Q: What does HSE06 hybrid DFT give for Y4Si5Ge3 (space group C2) (on the lattice of Y4Sn3Si5)?
A: The computed energy gap is 0.00 eV.

Task: estimate the GFN1-xTB (tight binding) result for W₂S₃Se (space group R3m, #160) (R3m ordered phase, 15% dissimilar pairs).
Answer: computed energy gap 1.39 eV

Q: What does r2SCAN meta-GGA give for Ba5Ga5Sn (space group P-6m2)?
A: The computed energy gap is 0.00 eV.

Q: What does HISS give for SnMn₂SeS₂ (space group C2/m, #12) (keeping the SnPt₂SeS₂ lattice)?
A: The computed energy gap is 0.00 eV.

Task: estimate the HSEsol result for AgAlS₂ (space group Amm2, #38).
Answer: computed energy gap 0.73 eV
In the lab, AgAlS2 (I-42d) shows a band gap of 3.13 eV (single crystal, room-temperature gap).

Q: What does r2SCAN meta-GGA give for Zr₃TiAs₄ (space group P3m1, #156) (under an applied pressure of 5 GPa)?
A: The computed energy gap is 0.00 eV.

Q: What does HSE06+D3 give for In₄Te₂SeS (space group R3m, #160) (biaxially strained by +2.25% in the (0001) plane, cell otherwise fixed)?
A: The computed energy gap is 0.78 eV.

Q: What does PBE0 give for BaSrTl₂I₆ (space group R3, #146) (uniaxially strained by +4.5% along [0001])?
A: The computed energy gap is 4.80 eV.

Q: What does TM give for alpha-GeSe (space group Pnma) (-0.75% uniaxial strain along [010])?
A: The computed energy gap is 0.86 eV.
In the lab, unstrained GeSe (orthorhombic, Pnma) shows a band gap of 1.1 eV (indirect).

Q: What does HSE06 hybrid DFT give for Hg₃Zn₄Te₇ (space group R3m, #160)?
A: The computed energy gap is 0.75 eV.

Q: What does PBE0-1/3 give for Cu₄InGaAl₂S₈ (space group Amm2, #38) (uniaxially strained by +1% along [100])?
A: The computed energy gap is 3.31 eV.

Task: estimate the GW (G0W0 from PBE) result for marcasite FeS₂.
Answer: computed energy gap 0.91 eV

Task: estimate the EV93 result for Mg₃Zn₃S₅Se (space group P1, #1).
Answer: computed energy gap 3.35 eV

Q: What does HISS give for AgIrS₂ (space group P3̄m1, #164) (keeping the NaIrS₂ lattice)?
A: The computed energy gap is 1.95 eV.

Task: estimate the HSE12s result for Hf₄ZrAg₅ (space group P4/mmm, #123).
Answer: computed energy gap 0.00 eV

Q: What does vdW-DF-cx give for MnF₃ (space group Pm3̄m, #221) (antiferromagnetic order between adjacent (001) planes)?
A: The computed energy gap is 0.00 eV.